DFT results

formula & symmetry & system & method & result & experimental value \\
\hline
A15 V3Si & Pm-3n & Zn substituting for Si, 12.5% Zn & GGA-PBEsol & length of lattice vector a 4.671 Å; doped-site bond distance d_avg, averaged over the 12 nearest neighbours 2.657 Å; lattice volume change on a per-atom basis 0.503 % & - \\
HfGeO4 & Cmmm & N substituting for O (next to 1 Ge and 2 Hf), 25% N & GGA-PBE & length of lattice vector a 6.622 Å; lattice parameter b 6.689 Å; lattice parameter c 3.134 Å; doped-site bond distance d_avg, averaged over the 3 nearest neighbours 2.074 Å; lattice volume change on a per-atom basis 3.181 % & - \\
NbSnS₃Se & Cm & - & r2SCAN+D3(BJ) & length of lattice vector a 13.41 Å; lattice parameter b 3.595 Å; lattice parameter c 13.13 Å; ρ_calc 4.641 g/cm³; mean distance to the closest neighbouring atom 2.476 Å; conventional unit-cell parameter β 119.1 degrees & - \\
beta-zirconium nitride bromide & - & - & PBE+D3(BJ) & length of lattice vector a 3.635 Å; lattice parameter c 29.20 Å; ρ_calc 5.522 g/cm³; mean distance to the closest neighbouring atom 2.390 Å; avg. interlayer spacing 9.732 Å & a = 3.64, c = 29.27 Å (single crystal, single-crystal X-ray diffraction) \\
Janus SnSSe & P3m1 & - & PBE+D3(BJ) & length of lattice vector a 3.755 Å; lattice parameter c 5.911 Å; ρ_calc 5.287 g/cm³; mean distance to the closest neighbouring atom 2.643 Å; avg. interlayer spacing 5.911 Å & - \\
cubic antiperovskite Ca3GeO & Pm-3m & - & GGA-PBEsol & length of lattice vector a 4.676 Å; ρ_calc 3.391 g/cm³; mean distance to the closest neighbouring atom 2.532 Å; average nearest-neighbor distance around Ge (CN = 12) 3.307 Å & a = 4.728 Å (diffraction) \\
CdI2-type hafnium(IV) sulfide & - & - & PBE+D3(BJ) & length of lattice vector a 3.598 Å; lattice parameter c 5.756 Å; ρ_calc 6.243 g/cm³; mean distance to the closest neighbouring atom 2.536 Å; avg. interlayer spacing 5.756 Å & a = 3.622, c = 5.88 Å (C6), density = 6.03 g/cm³ \\
B₂NAs & P-4m2 & substitutional Te on the As site, 1 in 8 & GGA-PBE & length of lattice vector a 3.036 Å; lattice parameter c 4.313 Å; doped-site bond distance d_avg, averaged over the 4 nearest neighbours 2.151 Å; lattice volume change on a per-atom basis 2.734 % & - \\